AM05 predicts that VMoPt8 (P4/m) (remark: doubtful: it includes the strain energy of another functional's geometry) has a formation energy of -0.3 eV per atom. PET-MAD-S 1.6+D3(BJ) (machine-learned potential) predicts that CsLaCdTe3 (Cmcm) has a formation energy of -1.4 eV per atom. r2SCAN predicts that LaSeI (Pnma) has a formation energy of -2.1 eV per atom. PBEsol gives trigonal RaIrPtSe6 (P312) a formation energy of -0.4 eV per atom. r2SCAN predicts that trigonal PbCdS2 (P3m1) has a formation energy of -0.6 eV per atom. PBEsol gives monoclinic NiAu5In4 (C2/m) a formation energy of -0.2 eV per atom. r²SCAN+D3(BJ) gives SiS2 (Pa-3) a formation energy of -0.3 eV per atom. When SiS2 (Ibam) is measured, the formation enthalpy is -250 kJ/mol, or -0.88 eV/atom (298 K, thermochemical tables). optB88-vdW predicts that InGaSe3 (R3m) (remark: doubtful: it includes the strain energy of another functional's geometry) has a formation energy of -0.5 eV per atom. PBEsol predicts that cubic K2TaI6 (Fm-3m) has a formation energy of -1.1 eV per atom. PBEsol predicts that orthorhombic Sr2HfS4 (Pbam) has a formation energy of -1.9 eV per atom. HSE06 gives tetragonal MnNi3Pt (I4mm) (remark: not the ground state; doubtful: it includes the strain energy of another functional's geometry) a formation energy of -0.2 eV per atom. RPA@r²SCAN gives monoclinic CaTaO2 (C2/m) a formation energy of -2.2 eV per atom. r²SCAN+rVV10 predicts that tetragonal Ag8In (I4/mmm) has a formation energy of 0.0 eV per atom. r2SCAN predicts that tetragonal Ta4Ru2NiAl9 (P4mm) has a formation energy of -0.3 eV per atom. PBEsol predicts that rhombohedral V5Ga2C3 (R-3m) has a formation energy of -0.6 eV per atom. PBEsol gives HgZn7S6Se2 (P3m1) a formation energy of -0.7 eV per atom.